Computed values

Experimentally, NbTe4 (P4/mcc) has a volume of 27.67 Å³/atom (diffraction). MACE-MPA-0 (machine-learned potential) predicts that tetragonal NbTe4 (space group P4/mcc) has a mean atomic volume of 29 Å^3/atom.
In experiments on unstrained CuSbS2 (Pnma), the volume is 20.69 Å³/atom (diffraction). PET-OMat-S (machine-learned potential) gives orthorhombic CuSbS2 (space group Pnma) (+1% uniaxial strain along [001]) a mean atomic volume of 21 Å^3/atom.
PBEsol predicts that trigonal Cs2TiF6 (space group P-3m1) (-0.75% biaxial strain in the (0001) plane) has a computed E_gap of 5.0 eV.
As measured, NbC (Fm-3m) has a formation enthalpy of -138.9 kJ/mol (298 K). rSCAN gives rock-salt NbC (space group Fm-3m) a ΔHf of -0.7 eV atom⁻¹.
r2SCAN gives Ba2CaTi3O9 (space group Cmmm) (+1.2% shear strain between [001] and [100]) (remark: doubtful: the result may have an error that comes from the set-up or the analysis) an electron effective mass m* of 0.62 mₑ.
PBE predicts that monoclinic Hg2Zn2SeTe3 (space group Pm) (-1% biaxial strain in the (001) plane) has a d_max from Zn to its first coordination shell of 2.724 angstrom and a perpendicular strain ε⊥ along the (001) normal of 0.691 %.
In experiments on CdAl2Se4 (tetragonal, chalcopyrite type, I-4), the bulk modulus is 52.1 GPa (Birch-Murnaghan fit). PET-OMat-S (machine-learned potential) predicts that cubic CdAl2Se4 (space group Fd-3m) has an incompressibility of 64 GPa.
PET-MAD-S 1.6 (machine-learned potential) gives Ti3HfCP3 (space group R3m) a lowest zone-center optical phonon frequency (negative if imaginary) of 104.5 cm⁻¹.